Calculated properties

Q: What does DFT-r2SCAN give for K3NaRe2O9 (space group P63/mmc) (remark: has imaginary modes; without LO-TO splitting)?
A: The maximum zone-center phonon frequency (no LO-TO splitting) is 940 cm-1.

Q: What does DFT-r2SCAN give for cadmium pyroniobate (space group Fd-3m) (remark: has imaginary modes; without LO-TO splitting)?
A: The maximum zone-center phonon frequency (no LO-TO splitting) is 889 cm-1.

Q: What does DFT-r2SCAN give for Y2AlSi2 (space group Immm) (remark: without LO-TO splitting)?
A: The maximum zone-center phonon frequency (no LO-TO splitting) is 367 cm-1.

Task: estimate the DFT-r2SCAN result for calcium monophosphide (space group P-6m2) (remark: without LO-TO splitting).
Answer: maximum zone-center phonon frequency (no LO-TO splitting) 332 cm-1

Q: What does DFT-r2SCAN give for Sc8Te (space group P-62m) (remark: without LO-TO splitting)?
A: The maximum zone-center phonon frequency (no LO-TO splitting) is 250 cm-1.

Task: estimate the DFT-r2SCAN result for LaLuO3 (space group Pnma) (remark: without LO-TO splitting).
Answer: maximum zone-center phonon frequency (no LO-TO splitting) 633 cm-1

Q: What does DFT-r2SCAN give for Ba2CuScO4 (space group P4/mmm) (remark: without LO-TO splitting)?
A: The maximum zone-center phonon frequency (no LO-TO splitting) is 683 cm-1.

Q: What does DFT-r2SCAN give for La3Ga5ZrO14 (space group P321) (remark: without LO-TO splitting)?
A: The maximum zone-center phonon frequency (no LO-TO splitting) is 752 cm-1.

Q: What does DFT-r2SCAN give for SrGaPO (space group P63mc) (remark: without LO-TO splitting)?
A: The maximum zone-center phonon frequency (no LO-TO splitting) is 656 cm-1.

Task: estimate the r²SCAN+U result for K2Mn3(SO4)3(OH)2·2H2O (space group Cmc21) (remark: has imaginary modes; without LO-TO splitting).
Answer: maximum zone-center phonon frequency (no LO-TO splitting) 3761 cm-1

Q: What does r²SCAN+rVV10 give for ordered GaTe0.25Se0.75 (space group P63mc) (remark: without LO-TO splitting)?
A: The maximum zone-center phonon frequency (no LO-TO splitting) is 303 cm-1.

Q: What does DFT-r2SCAN give for Ru2HfSi (space group Fm-3m) (remark: without LO-TO splitting)?
A: The maximum zone-center phonon frequency (no LO-TO splitting) is 249 cm-1.

Task: estimate the DFT-r2SCAN result for La4Ga6O15 (space group Ima2) (remark: without LO-TO splitting).
Answer: maximum zone-center phonon frequency (no LO-TO splitting) 756 cm-1

Q: What does r²SCAN+rVV10 give for SrLaCuSeS2 (space group Cmcm) (remark: has imaginary modes; without LO-TO splitting)?
A: The maximum zone-center phonon frequency (no LO-TO splitting) is 276 cm-1.

Task: estimate the DFT-r2SCAN result for La2W2O9 (space group P-1) (remark: without LO-TO splitting).
Answer: maximum zone-center phonon frequency (no LO-TO splitting) 915 cm-1

Q: What does DFT-r2SCAN give for CuHg2BS4 (space group I-4) (remark: without LO-TO splitting)?
A: The maximum zone-center phonon frequency (no LO-TO splitting) is 600 cm-1.

Task: estimate the r²SCAN+rVV10 result for H2SeO4 (space group P212121) (remark: without LO-TO splitting).
Answer: maximum zone-center phonon frequency (no LO-TO splitting) 3073 cm-1

Task: estimate the DFT-r2SCAN result for Ba2Zn2AsPO (space group Cm) (remark: without LO-TO splitting).
Answer: maximum zone-center phonon frequency (no LO-TO splitting) 387 cm-1

Q: What does r²SCAN+U give for FeSc2TiO6 (space group P1) (remark: without LO-TO splitting)?
A: The maximum zone-center phonon frequency (no LO-TO splitting) is 676 cm-1.

Task: estimate the DFT-r2SCAN result for Bi2Al4O9 (space group Pbam) (remark: without LO-TO splitting).
Answer: maximum zone-center phonon frequency (no LO-TO splitting) 926 cm-1
In the lab, it shows a highest zone-centre phonon of 922 cm⁻¹ (powder, FTIR absorption peak).

Q: What does DFT-r2SCAN give for Sc3ZrO6 (space group P21/m) (remark: without LO-TO splitting)?
A: The maximum zone-center phonon frequency (no LO-TO splitting) is 646 cm-1.

Q: What does r²SCAN+rVV10 give for Cs3Na2SnP3 (space group Cmce) (remark: without LO-TO splitting)?
A: The maximum zone-center phonon frequency (no LO-TO splitting) is 304 cm-1.

Q: What does DFT-r2SCAN give for samarium borate (space group P-1) (remark: without LO-TO splitting)?
A: The maximum zone-center phonon frequency (no LO-TO splitting) is 1347 cm-1.

Task: estimate the DFT-r2SCAN result for Cu2CdO4 (space group I41/a) (remark: without LO-TO splitting).
Answer: maximum zone-center phonon frequency (no LO-TO splitting) 697 cm-1

Q: What does r²SCAN+U give for wolframite nickel tungstate (remark: without LO-TO splitting)?
A: The maximum zone-center phonon frequency (no LO-TO splitting) is 893 cm-1.
In the lab, it shows a highest zone-centre phonon of 892 cm⁻¹ (monoclinic wolframite, single crystal, 300 K, polarized Raman scattering).

Task: estimate the DFT-r2SCAN result for BaCa(CO3)2 (space group P321) (remark: without LO-TO splitting).
Answer: maximum zone-center phonon frequency (no LO-TO splitting) 1516 cm-1
Experimentally, BaCa(CO3)2 (P21/m) has a highest zone-centre phonon of 1511 cm⁻¹ (295 K, Raman scattering).

Q: What does r²SCAN+rVV10 give for CaHPO3·H2O (space group P21/c) (remark: without LO-TO splitting)?
A: The maximum zone-center phonon frequency (no LO-TO splitting) is 3447 cm-1.

Task: estimate the DFT-r2SCAN result for Y4C7 (space group P21/c) (remark: without LO-TO splitting).
Answer: maximum zone-center phonon frequency (no LO-TO splitting) 1799 cm-1

Task: estimate the DFT-r2SCAN result for AgIn(SeO4)2 (space group C2/m) (remark: without LO-TO splitting).
Answer: maximum zone-center phonon frequency (no LO-TO splitting) 952 cm-1

Task: estimate the DFT-r2SCAN result for Ba2GeO2S2 (space group P21/m) (remark: without LO-TO splitting).
Answer: maximum zone-center phonon frequency (no LO-TO splitting) 700 cm-1

Q: What does r²SCAN+rVV10 give for tetraarsenic tetrasulfide (space group C2/c) (remark: without LO-TO splitting)?
A: The maximum zone-center phonon frequency (no LO-TO splitting) is 381 cm-1.
Experiment gives it a highest zone-centre phonon of 383 cm⁻¹ (Raman).

Task: estimate the PBEsol+U result for murdochite-type Mg6MnO8 (remark: without LO-TO splitting).
Answer: maximum zone-center phonon frequency (no LO-TO splitting) 592 cm-1